How well do first-principles methods describe K2PtCl4 (P4/mmm)?

Formation energy: calculated: LDA -1.527 eV/atom; PBEsol -1.389 eV/atom; PET-MAD-S 1.6 (machine-learned potential) -1.601 eV/atom; PET-OMat-S+D3(BJ) (machine-learned potential) -1.567 eV/atom; r2SCAN+rVV10 -1.615 eV/atom; r2SCAN -1.585 eV/atom; MS-B86bl -1.29 eV/atom; PBE -1.388 eV/atom; PET-OMAD-S (machine-learned potential) -1.374 eV/atom | expt.: -1054.4 kJ/mol, or -1.5612 eV/atom (formation enthalpy, 298 K); -1059 kJ/mol, or -1.568 eV/atom (formation enthalpy, tetragonal); -1064 kJ/mol, or -1.575 eV/atom (formation enthalpy)
Highest zone-center phonon (calculated without LO-TO splitting): calculated: r2SCAN 328.8 cm⁻¹; r2SCAN+rVV10 330 cm⁻¹; PBE 317.2 cm⁻¹; PET-OMAD-S (machine-learned potential) 333.9 cm⁻¹; PBEsol 334.8 cm⁻¹ | expt.: 333 cm⁻¹ (powder, Raman)
Volume: calculated: PET-MAD-S 1.6 (machine-learned potential) 28.92 Å³/atom; LDA 25.89 Å³/atom; PBEsol 28.41 Å³/atom; r2SCAN+rVV10 27.95 Å³/atom; MS-B86bl 32.96 Å³/atom; PET-OMat-S+D3(BJ) (machine-learned potential) 28.63 Å³/atom; PET-OMAD-S (machine-learned potential) 28.5 Å³/atom; r2SCAN 29.05 Å³/atom; PBE 30.95 Å³/atom | expt.: 29.23 Å³/atom (diffraction)